Computed values

Crystal & Symmetry & Case & Method & Remark & Result & measured \\
\hline
WFeSr3O7 & I4mm, tetragonal & - & DFT (PBE) & doubtful & density of states within about 0.4 eV of the Fermi level 0.337 states/eV per atom; spin polarisation near the Fermi level -43.73 % & - \\
GeIn2S2Te2 & I-4m2, tetragonal & - & PET-OMat-S (machine-learned potential) & - & lowest optical phonon at the zone centre (negative if imaginary) -120.6 cm⁻¹ & - \\
1T-TiSe2 & P-3m1, trigonal & at a pressure of 2 GPa & PBE+D3(BJ) & - & lattice constant a 3.446 Å; lattice constant c 5.737 Å; density 5.793 g/cm³; mean distance to the nearest neighbour 2.528 Å & TiSe2 (CdI2 type (C6), P-3m1) at ambient pressure: a = 3.54, c = 5.99 Å; TiSe2 (hexagonal, P-3m1) at ambient pressure: density = 5.26 g/cm³ \\
Al3B3N5Sb & P3m1, trigonal & - & rev-vdW-DF2 & doubtful: the cells may differ in a second way, such as a distortion that only some of them made, so their differences needn't come from the stated change & density of states within about 0.4 eV of the Fermi level 0.145 states/eV per atom & - \\
CrInO3 & Pnma, orthorhombic & - & DFT (PBEsol) & not the ground state & lattice constant a 5.353 Å; lattice constant b 7.543 Å; lattice constant c 5.159 Å; density 6.850 g/cm³; mean distance to the nearest neighbour 2.010 Å & a = 5.354, b = 7.548, c = 5.16 Å (1.5 K, neutron powder diffraction, on the paper's own axes) \\
GaZrSrSb & Amm2, orthorhombic & uniaxial strain ∥ [100]: +1% & DFT (PBE) & - & density of states within about 0.2 eV of the Fermi level 0.652 states/eV per atom; mean Fermi velocity 3.436 10⁵ m/s; uniaxial stress, positive in tension 0.332 GPa & - \\
In2TeS & Ama2 & - & PET-OMat-S (machine-learned potential) & - & formation energy -0.36 eV/atom & - \\
h-BN & P63/mmc & +2.4% uniaxial strain along [11-20] & DFT-LDA & - & energy relative to the unstrained cell 12.40 meV/atom; uniaxial stress, positive in tension 19.96 GPa & - \\
AlTi3C & Pm-3m, cubic & - & DFT (PBEsol) & - & density of states within about 0.2 eV of the Fermi level 0.581 states/eV per atom & - \\
NbScSi2 & Pmc2_1, orthorhombic & -1% isotropic strain within the (001) plane & DFT (PBE) & - & lattice constant a 3.693 Å; lattice constant b 5.132 Å; lattice constant c 6.846 Å; density 4.968 g/cm³; mean distance to the nearest neighbour 2.533 Å; shortest distance from Si to its first shell of neighbours 2.412 Å & - \\
P2Se3 & R-3m, rhombohedral & - & PBE+D3 & - & elastic constant C44 13.76 GPa; Poisson's ratio (Hill average) 0.233; longitudinal speed of sound in a polycrystal 3.909 km/s; transverse speed of sound in a polycrystal 2.305 km/s; elastic Debye temperature 275.0 K & - \\
Rb2PdC2 & P-3m1 & +1.5% biaxial strain in the (0001) plane & DFT (PBE) & - & lattice constant a 5.538 Å; lattice constant c 5.290 Å; density 3.562 g/cm³; mean distance to the nearest neighbour 2.208 Å; shortest distance from C to its first shell of neighbours 1.274 Å; longest distance from C to its first shell of neighbours 1.274 Å & unstrained Rb2PdC2 (P-3m1): a = 5.323, c = 5.299 Å (4 K, neutron powder diffraction) \\